Simulation summary

When unstrained NbO2 (I41/a) is measured, the volume is 11.72 Å³/atom (diffraction).
Q: What does DFT-PBE give for niobium(IV) oxide (NbO2) (I4_1/amd) ((001) biaxial strain, ε = +1.5%)?
A: The cell volume per atom is 12.4 A^3/atom.